DFT results

According to LDA (VWN), tetragonal Ni₃V₂ [I4/mmm] has a density of states within about 0.2 eV of the Fermi energy of 1.010 states/eV per atom.
According to PBEsol, cubic GaBa₂SbO₆ [Fm-3m] has a Poisson's ratio ν_H in the Hill approximation of 0.256, a longitudinal wave velocity of the polycrystalline aggregate of 6.151 km/s, a polycrystalline transverse sound velocity of 3.525 km/s and a Debye temperature derived from elastic moduli of 496.1 K.
At the PET-MAD-S 1.6 (machine-learned potential) level, Cd2Ge [Fm-3m] (remark: without LO-TO splitting) shows an ω_max(Γ) of 106 cm-1.
At the PBEsol level, monoclinic TiAg₂BaF₈ [P2/m] (+1.5% (100) biaxial strain, out-of-plane dimension fixed) shows a lowest optical phonon frequency at Γ (imaginary shown as negative) of 37.77 cm-1, a direction-averaged optical dielectric constant of 2.931 and a long-wavelength index of refraction (isotropic average) of 1.712.
According to PET-MAD-S 1.6 (machine-learned potential), Rb2ZrClI2Br3 [Fmm2] (remark: doubtful: the cell and its end members may not have kept one structure) has a ΔH_mix relative to Rb₂ZrClBr₅ (I4mm) and Rb₂ZrClI₅ (I4mm) of 0.394 meV per atom.
According to PET-OMat-S (machine-learned potential), trigonal TiCrSi₃C₅ [P3m1] has an average volume per atom of 11.2 Å3/atom.
At the PET-OMAD-S (machine-learned potential) level, Sn3Si11 [R3m] shows an average volume per atom of 22.8 Å3/atom.
At the r2SCAN level, trigonal RhSrLiF₆ [P312] (remark: doubtful) shows a m_h* (harmonic average over directions) of 7.543 m0.
According to r2SCAN+rVV10, MnP-type NiSi [Pnma] (-1% uniaxial strain along [100]) has a theoretical electronic band gap of 0.00 eV. In the lab, unstrained NiSi (Pnma) shows a band gap of 0 eV (metallic, no gap).
At the r2SCAN+D3(BJ)-ATM level, orthorhombic calcium magnesium dioxide [Pmmn] shows an average volume per atom of 11.5 Å3/atom.
According to vdW-DF3-opt1, orthorhombic stannous sulfide [Cmc2₁] has a theoretical electronic band gap of 0.53 eV. As measured, SnS (orthorhombic (GeS-type, Pnma)) has a band gap of 1.16 eV (single crystal, 20 K, x-polarised optical absorption).
At the PBEsol level, tetragonal AuNiTi₂ [P4mm] (+2.4% (100) biaxial strain, out-of-plane dimension fixed) shows a density of states within about 0.2 eV of the Fermi energy of 0.791 states/eV per atom, a mean magnitude of the group velocity on the Fermi surface of 2.788 10⁵ m/s, a strain energy of 17.59 meV per atom and a mean in-plane stress σ_∥ (positive = tensile) of 7.498 GPa.
At the r2SCAN level, orthorhombic InSc₃Hf₅ [Fmm2] shows a theoretical electronic band gap of 0.00 eV.
According to SG4, alpha-beryllium monoxide (-1% strain applied along the [1-100] axis) has a static dielectric constant of 7.0. As measured, unstrained BeO (P63mc) has a static permittivity of 7.35 (293 K, dielectric measurement at 2 MHz).
At the PET-OMAD-S (machine-learned potential) level, AuAsS [Pnma] shows a formation energy of 0.07 eV/atom.
At the EAM (force field) level, Co2Pd5Pt [I4/mmm] shows a Debye temperature derived from elastic moduli of 323.7 K.